First-principles data

As measured, GaLiTe2 (I-42d) has a band gap of 2.41 eV.
Task: estimate the HISS result for chalcopyrite GaLiTe2 (geometry from r2SCAN plus rVV10 nonlocal correlation).
Answer: calculated minimum direct energy gap 2.98 eV

Task: estimate the mBJ result for elpasolite InAgCs2Cl6 (geometry from r2SCAN plus rVV10 nonlocal correlation).
Answer: calculated minimum direct energy gap 2.45 eV

Measurements on In2Li2SiSe6 (Cc) find a band gap of 2.54 eV (powder).
Task: estimate the QSGW result for In2Li2SiSe6 (space group Cc, #9) (geometry from r2SCAN plus rVV10 nonlocal correlation).
Answer: calculated minimum direct energy gap 3.49 eV

Task: estimate the B3LYP result for kyawthuite (BiSbO4) (space group C2/c).
Answer: calculated minimum direct energy gap 4.24 eV